Simulation summary

Task: estimate the WC result for rhombohedral Hg2SSe (R-3m, no. 166).
Answer: near-Fermi-level density of states (DOS, window half-width ≈ 0.2 eV) 0.430 states/eV per atom, average electron speed at the Fermi level 5.232 10⁵ m/s, Hill-averaged shear modulus GH 26.50 GPa, modulus of elasticity (Hill average) 72.21 GPa, elastic stiffness coefficient c33 113.7 GPa and elastic stiffness coefficient c44 34.10 GPa

Q: What does DFT (LDA) give for trigonal Ga2BAl3N6 (P31m, no. 157) (-2% biaxial strain in the (0001) plane)?
A: The hole effective mass mh* harmonically averaged over directions is 0.614 m_e.

Task: estimate the DFT-PBEsol result for tetragonal Pb2BiNbO6 (P4/mmm, no. 123).
Answer: calculated E_gap 0.0 eV

Q: What does PBE+D3(BJ) give for trigonal Ga3AlN3As (P3m1, no. 156)?
A: The near-Fermi-level density of states (DOS, window half-width ≈ 0.4 eV) is 0.136 states/eV per atom.

In the lab, unstrained Gd2O3 (Ia-3) shows a density of 7.41 g/cm³ (288 to 298 K).
Q: What does DFT-PBEsol give for hexagonal Gd2O3 (P-3m1, no. 164) (-3% uniaxial strain along [11-20])?
A: The lattice parameter a is 3.743 Å, the c-axis length is 5.877 Å, the density ρ is 8.683 g/cm^3, the avg. NN distance rNN is 2.282 Å, the shortest O nearest-neighbour distance is 2.223 Å and the maximum first-shell O–neighbour separation r_max is 2.719 Å.

Q: What does MACE-MPA-0 (machine-learned potential) give for orthorhombic WRuIrPt (Pmm2, no. 25)?
A: The atomic volume is 15 Å³ per atom.

Task: estimate the DFT-PBEsol result for orthorhombic Mg2CrWO8 (Amm2, no. 38).
Answer: heat of formation -2.3 eV per atom

Task: estimate the MACE-MPA-0+D3(BJ) (machine-learned potential) result for monoclinic HfPtS2Se2 (P2/m, no. 10).
Answer: heat of formation -0.9 eV per atom

Experiment gives InP (cubic, F-43m) a bulk modulus of 71 GPa.
Task: estimate the Vashishta (force field) result for WZ InP.
Answer: bulk modulus K 68 GPa

Experimentally, Na2O (Fm-3m) has a volume of 14.25 Å³/atom (diffraction).
Task: estimate the DFT-r2SCAN result for cubic Na2O (Pn-3m, no. 224).
Answer: atomic volume 21 Å³ per atom

Q: What does PBE+D3(BJ) give for trigonal In3GaTe4 (P3m1, no. 156) (+2% biaxial strain in the (0001) plane)?
A: The atomic volume is 35 Å³ per atom.

Task: estimate the Stillinger-Weber (force field) result for monoclinic Cd2SSe (Pm, no. 6).
Answer: atomic volume 26 Å³ per atom

Q: What does DFT-r2SCAN give for HfZr5N6 (C2/m) (-0.75% biaxial strain in the (010) plane)?
A: The near-Fermi-level density of states (DOS, window half-width ≈ 0.4 eV) is 0.304 states/eV per atom, the strain energy Es is 2.324 meV atom⁻¹ and the mean in-plane stress σ∥ (positive = tensile) is -3.933 GPa.

Q: What does LDA (VWN) give for orthorhombic MgMnF4 (Cmmm, no. 65) (+1% uniaxial strain along [010])?
A: The net magnetization is 0.8 μB per atom.

Q: What does DFT-PBE give for MgZnO2 (R-3m) (+2.4% uniaxial strain along [0001], other dimensions held)?
A: The average electron effective mass is 0.25 m_e.

Measurements on Mg2NdNi9 (R-3m) find a = 4.896, c = 23.842 Å.
Q: What does DFT-PBE give for rhombohedral Mg2NdNi9 (R-3m, no. 166)?
A: The lattice parameter a is 4.878 Å and the c-axis length is 23.63 Å.